GFN1-xTB (tight binding) gives GaN (-2% biaxial strain parallel to (0001)) an energy relative to the unstrained cell of 7.234 meV/atom and a mean in-plane stress, positive in tension of -4.610 GPa.
DFT-PBEsol predicts that rhombohedral Sb (-1% uniaxial strain parallel to [1-100]) (remark: doubtful) has a density of states within about 0.2 eV of the Fermi level of 0.090 states/eV per atom and a Drude plasma energy (mean over directions) of 2.458 eV.
DFT-PBE gives tetragonal TaZrC2 (space group P-4m2) a density of states within about 0.2 eV of the Fermi level of 0.357 states/eV per atom and a mean Fermi velocity of 5.571 10⁵ m/s.
DFT-PBE predicts that HgZnTe2 (space group P3m1) has a volume of 33 Å³ per atom.
PET-OMAD-S (machine-learned potential) gives rock-salt YBi (space group Fm-3m) a shear modulus (Hill average) of 33.02 GPa, a Young's modulus (Hill average) of 83.34 GPa, an elastic constant C11 of 144.0 GPa, an elastic constant C12 of 15.53 GPa, an elastic constant C44 of 20.43 GPa and a highest zone-centre vibration of the computed cell of 145.7 cm⁻¹.
DFT-PBEsol gives tetragonal Ti2CuIn (space group I4/mmm) a density of states within about 0.2 eV of the Fermi level of 1.239 states/eV per atom, a mean Fermi velocity of 3.401 10⁵ m/s, a Drude plasma energy (mean over directions) of 5.263 eV, a Drude plasma energy (in the basal plane) of 5.749 eV, a Drude plasma energy (along c) of 4.121 eV and a resistivity times mean free path, ρλ (mean over directions) of 6.750 10⁻¹⁶ Ω m².
DFT-r2SCAN gives α-Pt2Si (P = 5 GPa) a volume of 15 Å³ per atom. Experiment gives Pt2Si (I4/mmm) at ambient pressure a volume of 15.49 Å³/atom (diffraction).
HSE06@PBE predicts that MgZnO2 (space group P-4m2) (-0.8% biaxial strain in the (100) plane) has a theoretical band gap of 3.8 eV. In experiments on MgZnO2 (alloy, P63mc), the band gap is 4.5 eV (film).